Comparing methods with experiment: band gap

DyOCl (P4/nmm)
- calculated, r2SCAN: 1.06 eV
- calculated, HSE06: 5.14 eV
- calculated, r2SCAN+SOC: 0.98 eV
- expt.: 5.72 eV (optical gap, tetragonal PbFCl-type, powder, diffuse reflectance spectroscopy)

M'-YTaO4
- calculated, PBEsol: 3.97 eV
- calculated, GW (G0W0@PBE): 5.74 eV
- calculated, GW (G0W0@r2SCAN): 6.29 eV
- expt.: 5.1 eV (optical gap, at an unstated temperature, from absorption and luminescence, on a powder)

BaNi2As2 (C2/m)
- calculated, OFR2: 0.00 eV
- calculated, PBE: 0.00 eV
- calculated, PBEsol: 0.00 eV
- expt.: 0 eV (a metal, no gap)

zircon-type LuPO4 (I41/amd)
- calculated, GW (G0W0@r2SCAN): 9.22 eV
- calculated, PBE: 5.83 eV
- calculated, HSE06: 8.03 eV
- expt.: 8.27 eV (approximate)
- expt.: 8.6 eV (optical gap, host exciton creation energy)
- expt.: 8.3 eV

CaSb2 (P21/m)
- calculated, LDA: 0.00 eV
- calculated, PBEsol: 0.00 eV
- calculated, r2SCAN: 0.00 eV
- expt.: 0 eV (a metal, no gap)

skutterudite CoAs3 (Im-3)
- calculated, HSE06: 0.61 eV
- calculated, r2SCAN: 0.18 eV
- calculated, PBE0: 1.08 eV
- expt.: 0.18 eV (skutterudite, polycrystal, hot-pressed, thermal gap from resistivity)
- expt.: 0.25 eV (skutterudite, approximate)

C49 ZrSi2
- calculated, PBE: 0.00 eV
- calculated, r2SCAN: 0.00 eV
- calculated, LDA: 0.00 eV
- expt.: 0 eV (metallic, no gap)

rock-salt AgCl
- calculated, GW (G0W0@HSE06): 2.87 eV
- calculated, GW (G0W0@PBE): 2.18 eV
- calculated, PBE: 0.91 eV
- expt.: 3.25 eV (NaCl structure, indirect, at low temperature)
- expt.: 3.33 eV
- expt.: 3.2 eV (rock-salt, 300 K, indirect)
- expt.: 3.25 eV (indirect)